Simulation summary

HSE predicts that CaNaAuGeS₄ (No. 5) (on the lattice of CaAgAuGeS4) has a calculated band gap Eg of 2.28 eV. M11-L gives A15 trimolybdenum silicide (-3% uniaxial strain along [001]) a calculated band gap Eg of 0.00 eV. In the lab, unstrained Mo3Si (Pm-3n) shows a band gap of 0 eV (a metal, no gap). PBEsol+DMFT gives Nb₄W₂CoNi (No. 166) a calculated band gap Eg of 0.00 eV. HSE gives PuSi₃ (No. 221) (remark: not the ground state) a calculated band gap Eg of 0.00 eV.